Compound	Space group	Case	Functional	Remark	Result	experimental value
BaAu2GeTe4	I222	-	LDA	doubtful: it relaxed to a cell whose proportions differ from the given one's by over 8%	E_f -0.46 eV per atom	-
Ti6PtAs2	P-62m	-	r2SCAN	-	resistivity ρ at 300 K 52.0 uOhm cm	-
CsRbAu2Te2Se4	C2	-	PBEsol	-	CBM effective mass 0.26 m0	-
Ba2AlTaO6	Fm-3m	at 10 GPa	LDA	-	volume 11.7 A^3/atom	-
In3GaAl2N6	P3m1	-	HSE06	-	calculated energy band gap 1.62 eV	-
SrSiSn3	Fmm2	-	PBEsol	-	directionally averaged bare plasma frequency 5.483 eV; directionally averaged resistivity–mean free path product 14.83 10⁻¹⁶ Ω m²	-
Sr2Sn	Fm-3m	-	SCAN	-	volume 42.5 A^3/atom	Sr2Sn (Pnma): volume = 37.94 Å³/atom (diffraction)
L12 Ni3Ga	-	-	HISS	-	N(E) within ~0.4 eV of E_F 0.239 states/eV per atom; spin polarisation in the vicinity of the Fermi level -6.57 %; maximum atom-resolved spin moment 0.548 μ_B	-